Computed values

We ran revPBE on Mn2NF (space group R-3m) (remark: not the ground state) and found that its net moment is 1.02 μB/atom. We ran DFT-LDA on SrSbNO2 (space group I4/mcm) (remark: doubtful) and found that its density of states within about 0.4 eV of the Fermi level is 0.149 states/eV per atom. When LuScF6 (space group P-3m1) is calculated with WC, the computed band gap is 6.17 eV. When Li2Pd3SN8 (space group R-3m) is calculated with GGA-PBE, the density of states within about 0.4 eV of the Fermi level is 0.589 states/eV per atom. When LiCoAl2 (space group Fm-3m) is calculated with GGA-PBEsol, the density of states within about 0.2 eV of the Fermi level is 0.554 states/eV per atom and the mean Fermi velocity is 5.203 10⁵ m/s. We ran GGA-PBE on LiH (space group Fm-3m) (-2.4% biaxial strain in the (111) plane) and found that its energy relative to the unstrained cell is 3.223 meV/atom and its mean in-plane stress, positive in tension is -2.787 GPa. We ran HSE on In4P3As (space group Amm2) and found that its computed band gap is 0.96 eV. When Ho2O2Se (space group P-3m1) is calculated with PET-OMat-S (machine-learned potential), the volume is 17.2 Å³/atom. Measurements on it find a volume of 16.98 Å³/atom (diffraction). We ran GGA-PBEsol on SnGeS2 (space group Pm) and found that its bulk modulus is 45 GPa. When Ba5Nb2V2O15 (space group P-3m1) is calculated with PBE+U, the energy of formation is -3.10 eV/atom. We ran HSEsol on YSi2NbO8 (space group I-4m2) and found that its computed smallest direct gap is 4.310 eV. We ran GGA-PBE on W2MoSi6 (space group C222) (+3% [100] uniaxial strain) and found that its volume is 13.8 Å³/atom. When MnFePt3Ni3 (space group P-4m2) is calculated with GGA-PBE, the energy of formation is -0.24 eV/atom. We ran GGA-PBE on Co (space group Fm-3m) (+2.4% biaxial strain in the (001) plane) and found that its net moment is 1.68 μB/atom. Experimentally, unstrained Co (β, Fm-3m) has a saturation moment per atom of 1.751 μB. When CrO (space group P42/mmc) (+0.8% biaxial strain in the (001) plane) is calculated with r²SCAN, the volume is 11.7 Å³/atom. We ran GGA-PBE on Pt3Zn3AlSn (space group Amm2) (under an applied pressure of 12 GPa) and found that its volume is 14.8 Å³/atom. We ran r²SCAN on wurtzite aluminium antimonide (space group P63mc) (-0.75% [0001] uniaxial strain) and found that its energy relative to the unstrained cell is 0.587 meV/atom and its uniaxial stress, positive in tension is -0.830 GPa. We ran SevenNet-0 (machine-learned potential) on Sc6InN7 (space group R-3m) (+2% equibiaxial strain in (0001)) and found that its volume is 12.0 Å³/atom. When SnCN2H5Cl3 (space group Amm2) is calculated with PBE+D3, the energy of formation is -0.61 eV/atom. We ran GGA-PBE on rhombohedral lanthanum gallium oxide (+1.2% equibiaxial strain in (0001)) and found that its computed band gap is 3.11 eV. As measured, unstrained LaGaO3 (Pnma) has a band gap of 4.4 eV. When lanthanum orthotantalate (space group P-4m2) (constrained to the LuTaO4 lattice) is calculated with GGA-PBE (remark: doubtful), the hole mass (harmonic mean over directions) is 1.107 m_e. When CdZn2O3 (space group Cm) (+3% uniaxial strain along [100], other dimensions held) is calculated with CHGNet 0.3.0 (machine-learned potential), the energy relative to the unstrained cell is 5.185 meV/atom and the uniaxial stress, positive in tension is 4.131 GPa. When TaMoN2 (space group P-3m1) is calculated with PET-OMat-S (machine-learned potential), the lowest optical phonon at the zone centre (negative if imaginary) is 148.2 cm⁻¹. We ran AM05 on Pt4GeSi3 (space group Pm) (remark: doubtful: it includes the strain energy of another functional's geometry) and found that its energy of formation is -0.67 eV/atom.